DFT results

With B2GP-PLYP-D3(BJ)//ωB97X-D3(BJ), we obtain for the gas-phase dissociative ionization e⁻ + AlMe(dmae) → AlMe + dmae⁺ (rearranged) + 2 e⁻ (dmae: 2-dimethylaminoethoxo) (remark: not checked against measurements) a thermochemical onset at 0 K of 8.92 eV. With B3LYP-D4/C-PCM, we obtain for the second intermediate in the aqueous cleavage of the Si-O bond of Si(NHSiH3)2(OH)-OSiH3 (a cluster model of silicon oxynitride) by HF (3 further explicit waters, etchant at 1 mol/L, associative path; at this point: adduct) a distance between the central Si and the leaving O of 1.977 Å, a new-bond length d(Si–F) of 1.702 Å and an angle subtended at the central atom by the added group and the leaving group of 177 degrees. With detailed balance with unit sticking on optB88-vdW//rev-vdW-DF2, we obtain for SiF₂ adsorbate on the silicon-terminated (111) face of TiSi₂ in the C54 structure (remark: the same calculation in rev-vdW-DF2 missed its lab check on binding energies) a log10 k_des (s⁻¹) at 200 °C of 0.3, a log10 k_des (s⁻¹) at 300 °C of 3.1 and a log10 k_des (s⁻¹) at 400 °C of 5.0. With r2SCAN-D4//PBE0-D3(BJ), we obtain for the gas-phase reaction WOCl4(PMe3) → WOCl4 + PMe3 (remark: this method missed its lab check) a bond dissociation enthalpy (BDE) at 298 K of 96.8 kJ mol⁻¹. Calculations on a P dopant on a Si site neighboring an interstitial H atom in zincblende Si₀.₅Ge₀.₅ (an ordered alloy, charge +1, spin 1/2, about C3v symmetry, nucleus: Si with 4 Ge at 2.38 to 2.40 Å, 6.57 Å from the atom with the most spin, mean of 3 alike) with r2SCAN on HSE06 geometries (remark: this charge is never the stable one) yield a spin-up minus spin-down electron count in the atom's Voronoi cell of 0.008 electrons. With RPA@PBEsol//r2SCAN+rVV10, we obtain for AlCl3 adsorbed on bare Si(100), with buckled dimers (p(2×2)) (coverage 0.85 per nm², intact) (remark: not checked against measurements; counts from the monomer, though the vapour can be largely dimers) an adsorbate binding energy Eb (more negative = stronger binding) of -1.95 eV. Calculations on a Ti vacancy in rutile TiO₂ (charge -3, spin 1/2, about C1 symmetry, nucleus: Ti with 6 O at 1.87 to 2.03 Å, 1.99 Å from the atom with the most spin) with PBEsol on HSE06 geometries (remark: this charge is never the stable one) yield an isotropic hyperfine parameter a for ⁴⁷Ti of 2.48 MHz, a ⁴⁷Ti anisotropic hyperfine coupling b (A∥ = a + 2b) of -0.13 MHz, an e²qQ/h of ⁴⁷Ti of 20.3 MHz and a spin-up minus spin-down electron count in the atom's Voronoi cell of -0.030 electrons. With ωB97M-V//ωB97X-D3(BJ), we obtain for the gas-phase dissociation SeHEt⁺ → SeH + C2H5⁺ (remark: not checked against measurements) an energy of dissociation at 0 K of 1.84 eV. Calculations on hydrogen interstitial (H_i) in a-In-Ga-Zn-O with In:Ga:Zn = 2:2:1 (mean over O sites coordinated by 3 In and 1 Zn) with r²SCAN (remark: a learned potential made the glass; not checked against measurements) yield an energy relative to the average O site, charge +1 of -0.01 eV. Calculations on the gas-phase dissociative ionization e⁻ + SiH(OMe)2 → Si(OMe)2⁺ + H + 2 e⁻ with CCSD(T)//ωB97X-D3(BJ) (remark: not checked against measurements) yield a thermochemical onset at 0 K of 10.28 eV. Calculations on an isolated system of one neutral neon atom and one neutral thallium atom (state: lowest found, energy reference: free atoms) with scalar-relativistic LDA (remark: not checked against measurements; lacks spin-orbit coupling, which matters here) yield a potential energy of interaction with the atoms 1.5 Å apart of 11.59 eV, a potential energy of interaction with the atoms 1.6 Å apart of 7.553 eV, a potential energy of interaction with the atoms 1.8 Å apart of 3.216 eV, a potential energy of interaction with the atoms 2 Å apart of 1.337 eV, a potential energy of interaction with the atoms 2.2 Å apart of 0.513 eV and a potential energy of interaction with the atoms 2.4 Å apart of 0.157 eV. With ωB97M-V/SMD//B3LYP-D4, we obtain for the aqueous oxidation of the Ge-H bond of GeH(SiH3)F-H (a cluster model of SiGe) by peracetic acid (3 further explicit waters, etchant at 1 mol/L, multistep oxidation) (remark: this method missed its lab check; B3LYP-D4 and ωB97M-V disagree, so the saddle may be misplaced; probably too high, as this functional overestimates saddles with a long O-O bond; ωB97M-V's barriers for Ge and SiGe are far above those from measured etch rates) a ΔG‡ at 25 °C (maximum rise in G from the reactants or any prior minimum) of 130.1 kJ mol⁻¹, a log10(k_Eyring/s⁻¹) per bond at 25 °C with 1 mol/L etchant of -10.0 and a per-bond log_10(k_TST/L mol⁻¹ s⁻¹) at 25 °C in the dilute limit of -10.0. With HSE06 ΔSCF on r2SCAN geometries, we obtain for an Al dopant on a Ga site neighboring a Si dopant on a Ga site in monoclinic Ga₂O₃ (charge +1, on the Ga site with 6 O at 1.94 to 2.07 Å and the Ga site with 4 O at 1.84 to 1.87 Å, atom: Si with 4 O at 1.65 to 1.66 Å, part of the defect) (remark: such values missed their lab check; the frozen core may make Si's shifts 10 to 20% too large) a ΔEB(Si 2p) relative to Si_Ga (q = +1) of 0.00 eV. Calculations on a 4-atom Co cluster on bare θ-TaN(0001), ending in Ta (lowest form found, unreacted with the surface) with r2SCAN+rVV10 (remark: this method missed its lab check; the program warned about an electronic state; the slab's magnetism may be an artefact; its magnetic state differs between methods) yield an energy gain per atom on clustering of isolated adatoms (positive if clustering is favourable) of 0.01 eV, a ΔE for detaching one adatom to infinite separation on the surface of 0.12 eV, an E_bind per atom, free-atom reference (positive = stable) of 4.80 eV and an E_2 + E_2 − EN (adsorbed clusters, N the total number of atoms) of 0.23 eV. Calculations on a C atom (in C6H10; bonded to 2 H and 2 C; one of 2 alike) of reacted 3-hexyne (turned into C7H13 (with CH3 from the slab, on Si)) on CH₃-functionalized a-SiO₂ with 4.1 Si-CH₃ sites per nm² (surface coverage 0.69 nm⁻²) with r2SCAN ΔSCF on r2SCAN+rVV10 geometries (remark: its lab check passed, but had no case like this; one small patch, and a learned potential made the glass; other products may be lower) yield a C 1s core ionization energy (relative to the vacuum level of the surface with no adsorbate, calibrated using one experimental peak) of 289.42 eV. Calculations on an isolated system of one neutral fluorine atom and one neutral bromine atom (lowest-lying state found, classical elastic scattering, repulsive part of the interaction, vs. relative kinetic energy) with scalar-relativistic LDA (remark: not checked against measurements) yield a momentum-transfer cross section at 100 eV of 2.58 Å², a momentum-transfer cross section at 300 eV of 1.60 Å², a momentum-transfer cross section at 1000 eV of 0.770 Å² and a momentum-transfer cross section at 3000 eV of 0.346 Å². Calculations on the gas-phase dissociative ionization e⁻ + Rh(acac)(C2H4) → Rh(acac) + C2H4⁺ + 2 e⁻ (acac: acetylacetonato) with PBE0-D3(BJ)//ωB97X-D3(BJ) (remark: not checked against measurements; a ground state's spin is unsure) yield a thermochemical onset at 0 K of 12.15 eV. Calculations on an In atom (bonded to 6 O; 3.82 Å from the defect) at an O vacancy holding two H (charge 0; as two H on metals; the missing O was bonded to 4 In; nearest metals In at 2.1 Å, In at 2.2 Å, In at 2.2 Å, In at 2.3 Å and Zn at 3.5 Å) in amorphous InZnO_x (In/Zn = 1/1) with r²SCAN (remark: such values missed their lab check, which had only other elements; a learned potential made the glass) yield a ¹¹⁵In NQCC (C_Q) of 135 MHz and a ηQ of 0.69. Calculations on Gd replacing a host Hf atom at the head-to-tail 90° domain wall lying in the (011) plane of orthorhombic HfO₂ (Pca2_1, No. 29) (twin variants related by abc → acb, charge state -1, defect coordinates (0, 0, 0) referred to the paraelectric parent cell, one defect in 74 Å² of wall, wall moves by O displacements within the original cation tetrahedra) with r2SCAN on r2SCAN+rVV10 geometries (remark: not checked against measurements; the periodic cell distorts the wall's potential step; the wall slides freely from some places; uncorrected for its images' field, which can attract the wall) yield an overall barrier to wall passage through the defect, lower-barrier direction of 0.251 eV and an overall DW propagation barrier across the defect site (harder direction) of 0.289 eV. Calculations on the reaction Ru(cymene)(chd)(g) + 16 HCOOH(g) → Ru(s) + 32 CO(g) + 27 H2(g) (chd: 1,3-cyclohexadiene, cymene: p-cymene) with optB88-vdW//rev-vdW-DF2 (remark: this method missed its lab check, putting depositions too far uphill) yield a reaction energy from total electronic energies of 37.89 eV, a Gibbs free energy of reaction at 200 °C and 1 bar partial pressure of each gas of 2.91 eV, a Gibbs free energy of reaction at 300 °C and 1 bar partial pressure of each gas of -2.91 eV and a Gibbs free energy of reaction at 400 °C and 1 bar partial pressure of each gas of -8.77 eV. Calculations on gaseous Al(NCO)3 (name: tris(isocyanato)aluminium) with binary-encounter-Bethe (BEB) theory on Hartree-Fock orbitals with an ωB97M-V threshold (remark: not checked against measurements) yield a total electron ionization (EI) cross-section maximum of 13.7 Å² and an incident electron energy at maximum ionization cross section of 94 eV. Calculations on CCHC(O)CHCC on Mo(110) with RPBE//rev-vdW-DF2 (remark: the same calculation in rev-vdW-DF2 missed its lab check) yield a formation energy relative to CH₄(g), H₂O(g) and H₂(g) of 7.24 eV. With scalar-relativistic LDA, we obtain for an isolated pair of neutral Fe and Te atoms (lowest electronic state found, head-on collision, by centre-of-mass energy) (remark: not checked against measurements) a minimum internuclear distance at a collision energy of 1000 eV of 0.617 Å and a minimum internuclear distance at a collision energy of 3000 eV of 0.4434 Å. Calculations on one impact of a neutral 50 eV Ar atom on adsorbate-free monoclinic HfO₂(1̄11) (incident along the normal, aimed at a point 0.1 Å from the middle of the widest gap between the top atoms, on a line that passes 0.30 Å from O 2.0 Å below the top and 1.78 Å from Hf 1.5 Å below the top, slab at 0 K, depths below the host's highest atom, negative above it) with r2SCAN molecular dynamics (remark: one trajectory, not a mean) yield a kinetic energy (KE) of the substrate atoms at a simulation time of 24.8 fs of 7.18 eV, a kinetic energy (KE) of the substrate atoms at a simulation time of 29.8 fs of 8.78 eV, a kinetic energy (KE) of the substrate atoms at a simulation time of 72.3 fs of 23.01 eV, a kinetic energy (KE) of the substrate atoms at a simulation time of 146.2 fs of 16.54 eV, a kinetic energy (KE) of the substrate atoms at a simulation time of 188.6 fs of 18.02 eV and a kinetic energy (KE) of the substrate atoms at a simulation time of 272.8 fs of 15.72 eV. With HSE06, we obtain for H interstitial near the amorphous ZrO₂/amorphous Al₂O₃ interface (on the a-Al₂O₃ side, 1.7 Å from interface 1, bonds: 1 O at charge +1, 1 Al at charge -1) (remark: one site in one model; the H stays a proton, with its electrons on the stack's own atoms) a total spin magnetization in charge state 0 of 1 μ_B, a shortest interatomic distance from the H atom to a bonded neighbour, O, charge state 0 of 0.993 Å, a partial charge of the hydrogen atom from intrinsic atomic orbitals, charge state 0 of 0.38 e and a largest Hirshfeld-projected spin on any one atom, an Zr atom, charge state 0 of 0.37 μ_B. With ωB97M-V//ωB97X-D3(BJ), we obtain for gaseous Mo(iPrCp)2H2 (name: dihydridobis(isopropylcyclopentadienyl)molybdenum) (remark: not checked against measurements; the ion is at best metastable) an adiabatic electron affinity EA_ad of -0.41 eV and a vertical detachment energy (VDE) of the anion of 0.64 eV. When SrPdSn3 (I4mm) is measured, a = 4.793 Å (X-ray powder diffraction). Calculations on SrPdSn3 (I4mm) with r²SCAN yield a unit-cell parameter a of 4.832 Å and a c-axis lattice parameter of 11.284 Å. With CCSD(T)//ωB97X-D3(BJ), we obtain for gaseous Nb(SH)3 (name: tris(sulfanyl)niobium) (remark: not checked against measurements) a vertical detachment energy of the rearranged negative ion of 2.39 eV. Calculations on gaseous TeOF3 (name: trifluorooxotellurium) with ωB97X-D3(BJ) yield a ZPVE of 0.232 eV, a lowest harmonic vibrational frequency of 134 1/cm and a highest harmonic frequency ω_max of 707 1/cm. With r²SCAN, we obtain for a Ga atom (neighbours O at 1.81, 1.83, 1.86 and 1.94 Å; nearest metal In at 2.98 Å; 5.4 Å from the defect) at an O vacancy holding one H (charge 0; as H on metal; the missing O was bonded to 3 In; nearest metals In at 2.0 Å, In at 2.2 Å, In at 2.4 Å, Zn at 3.4 Å and Zn at 3.5 Å) in a-InGaZnO (In:Ga:Zn = 3:1:2) (remark: a learned potential made the glass; it may ionize in a larger cell; this form is never the stable one in HSE06) a s-orbital spin population in the atom's PAW sphere of 0.007 electrons, a p-orbital spin population in the atom's PAW sphere of 0.004 electrons and a d-projected spin population within the atomic PAW sphere of 0.001 electrons. Calculations on gaseous tBuI (name: tert-butyl iodide) with ωB97M-V//ωB97X-D3(BJ) yield a weight of I-centered 5p orbitals in the vertical-ionization hole orbital of 96 % and a root-mean-square orbital radius r_rms of the electron removed by vertical ionization of 1.6 Å. Calculations on the surface reaction SiBr₂Cl₂(a) → SiBrCl₂(a) + Br(a) on the Si termination of hexagonal MoSi₂(101̄1) with RPBE//rev-vdW-DF2 (remark: not checked against measurements; the surface itself rearranges) yield an energy change of the surface reaction, each species adsorbed on its own of -0.49 eV.